{"formula": "Hg₂Cd₄S₅Te", "sg": "C222", "xc": "HSE06", "computed widest gap in the density of states around EF [eV]": 1.279, "computed occupied-unoccupied gap [eV]": 1.279}
{"formula": "Bi₂Cs₃Cl₉", "sg": "P321", "expt.": "Bi2Cs3Cl9 (Pnma): optical gap = 3.28 eV (the energy of the exciton peak, at room temperature, by spectroscopic ellipsometry, on a single crystal)", "xc": "HISS", "computed widest gap in the density of states around EF [eV]": 4.364, "computed occupied-unoccupied gap [eV]": 4.364}
{"formula": "orthorhombic MgSiN₂", "case": "Mn at the Si position (Mn_Si), 1 in every 8 substituted", "expt.": "undoped MgSiN2 (wurtzite-type superstructure, orthorhombic, Pna21): band gap = 5.6 eV (powder, X-ray absorption and emission spectroscopy)", "xc": "PBEsol+U", "remark": "doubtful", "computed widest gap in the density of states around EF [eV]": 1.503}
{"formula": "Cu₂Ba₃Cs₂Sb₂S₁₀", "sg": "P1̄", "xc": "M05-2X", "computed widest gap in the density of states around EF [eV]": 5.295, "computed occupied-unoccupied gap [eV]": 5.295}